Simulation summary

Experiment gives ZnSiAs2 (I-42d) a refractive index of 3.19 (chalcopyrite, at 10600 nm). With GGA-PBEsol, we obtain for chalcopyrite ZnSiAs2 in I-42d (on the r2SCAN structure) (remark: on the structure from r²SCAN, of the electrons alone, at long wavelengths) a n of 3.61 and a double refraction of 0.0449.

With r2SCANh, we obtain for Sr2AlNbO6 in Fm-3m (remark: of the electrons alone, at long wavelengths) a n of 2.01 and a double refraction of 0.000.

When Y3Fe5O12 (Ia-3d) is measured, the refractive index is 2.19 (garnet, single crystal, at 1550 nm). With HSE, we obtain for yttrium iron garnet (Y3Fe5O12) (on the r2SCAN+U structure) (remark: on the structure from r²SCAN+U, of the electrons alone, at long wavelengths) a n of 2.14 and a double refraction of 0.000.

Experiment gives LiBaF3 (Pm-3m) a refractive index of 1.544 (at 632.8 nm). With r2SCANh, we obtain for LiBaF3 in Pm-3m (remark: of the electrons alone, at long wavelengths) a n of 1.56 and a double refraction of 0.000.

As measured, MgS (Fm-3m) has a refractive index of 2.268 (at 589 nm, 298 K). Calculations on rock-salt MgS in Fm-3m with RPBE (remark: of the electrons alone, at long wavelengths) yield a n of 2.30 and a double refraction of 0.000.

With PBE0, we obtain for defect stannite HgIn2Te4 (remark: of the electrons alone, at long wavelengths) a n of 2.93 and a double refraction of 0.00529.

In the lab, SrSe (Fm-3m) shows a refractive index of 2.22 (at 589 nm). With r²SCAN, we obtain for rocksalt SrSe in Fm-3m (remark: of the electrons alone, at long wavelengths) a n of 2.16 and a double refraction of 0.000.

With PBE+U, we obtain for BaFeF4 in Cmc21 (remark: of the electrons alone, at long wavelengths) a n of 1.58 and a double refraction of 0.0423.

Calculations on LiNb3O8 in P21/c with PBE0 (remark: of the electrons alone, at long wavelengths) yield a n of 2.17 and a double refraction of 0.0943.

Measurements on K2CrO4 (Pnma) find a refractive index of 1.74 (rhombic, at 589 nm). With r²SCAN, we obtain for K2CrO4 in Pnma (remark: of the electrons alone, at long wavelengths) a n of 1.64 and a double refraction of 0.0182.

Calculations on brown phase BaNd2CuO5 with HSEsol (remark: of the electrons alone, at long wavelengths) yield a n of 2.12 and a double refraction of 0.0244.

In the lab, RbTiO(AsO4) (Pna21) shows a refractive index of 1.9643 (single crystal, at 486.13 nm, greatest principal value, 293 K) and a size of the birefringence of 0.0782 (at 1064 nm). Calculations on KTP-type RbTiO(AsO4) with BLYP (remark: of the electrons alone, at long wavelengths) yield a n of 1.93 and a double refraction of 0.0863.